First-principles data

When orthorhombic Cs$_{2}$CuCl$_{4}$ (Pnma, #62) is calculated with r2SCAN0, the calculated least direct gap is 3.94 eV.
We ran r2SCAN0 on rock-salt CaSe (Fm-3m) and found that its calculated least direct gap is 5.04 eV. As measured, it has a smallest direct gap of 4.9 eV (NaCl structure, 2 K, at X).
We ran HSE06 on cubic ordered Ba$_{0.5}$Sr$_{0.5}$TiO$_{3}$ (Fm$\bar{3}$m, #225) (at the r2SCAN geometry) and found that its calculated least direct gap is 3.27 eV. Experimentally, Ba0.5Sr0.5TiO3 (alloy, Pm-3m) has a smallest direct gap of 3.96 eV (film, optical transmittance).
When orthorhombic Li$_{2}$SiO$_{3}$ (Cmc2$_{1}$, #36) (at the r2SCAN geometry) is calculated with CAM-B3LYP, the calculated least direct gap is 10.84 eV.
When orthorhombic Cs$_{2}$HgSn$_{3}$Se$_{8}$ (P2$_{1}$2$_{1}$2$_{1}$, #19) is calculated with PBE+D3, the calculated least direct gap is 0.95 eV. In experiments on Cs2HgSn3Se8 (P212121), the band gap is 1.96 eV (orthorhombic).
When monoclinic Sn$_{2}$P$_{2}$Se$_{6}$ (P2$_{1}$/c, #14) (based on the r²SCAN-rVV10 crystal structure) is calculated with G₀W₀@r2SCAN, the calculated least direct gap is 2.12 eV. Experimentally, it has a band gap of 1.73 eV (single crystal).
When rhombohedral Tl$_{2}$O (R$\bar{3}$m, #166) is calculated with HSE06, the calculated least direct gap is 1.36 eV.
When russellite Bi$_{2}$WO$_{6}$ (at the r2SCAN geometry) is calculated with HSE06 with spin-orbit coupling, the calculated least direct gap is 3.31 eV.
We ran HSE06 on cubic double perovskite Ba$_{2}$ZnWO$_{6}$ (at the r2SCAN geometry) and found that its calculated least direct gap is 4.56 eV.
When mullite-type Bi$_{2}$Fe$_{4}$O$_{9}$ (structure from r2SCAN with a Hubbard U correction) is calculated with HSE06, the calculated least direct gap is 3.59 eV. Measurements on Bi2Fe4O9 (Pbam) find a smallest direct gap of 2.8 eV (film, optical).
When α-SrTa$_{2}$O$_{6}$ is calculated with PBE, the calculated least direct gap is 3.29 eV. Experimentally, SrTa2O6 (Pnma) has a band gap of 4.4 eV (orthorhombic).
When wurtz-stannite Cu$_{2}$MgSiS$_{4}$ is calculated with revPBE+D3, the calculated least direct gap is 2.02 eV. When it is measured, the band gap is 3.2 eV (orthorhombic).
When trigonal Cs$_{3}$Bi$_{2}$I$_{6}$Cl$_{3}$ (P$\bar{3}$m1, #164) (based on the r²SCAN-rVV10 crystal structure) is calculated with G₀W₀@PBE, the calculated least direct gap is 3.32 eV. In experiments on Cs3Bi2I6Cl3 (P-3m1), the optical gap is 2.07 eV.
When hexagonal La$_{3}$CuGeSe$_{7}$ (P6$_{3}$, #173) is calculated with revTPSS, the calculated least direct gap is 1.38 eV. In experiments on La3CuGeSe7 (P63), the band gap is 2.0 eV (hexagonal, approximate value).
We ran r2SCAN+rVV10 on FeSiO3 (Pbca) and found that its calculated least direct gap is 0.97 eV.
When danburite (CaSi$_{2}$B$_{2}$O$_{8}$) is calculated with RPBE, the calculated least direct gap is 5.72 eV.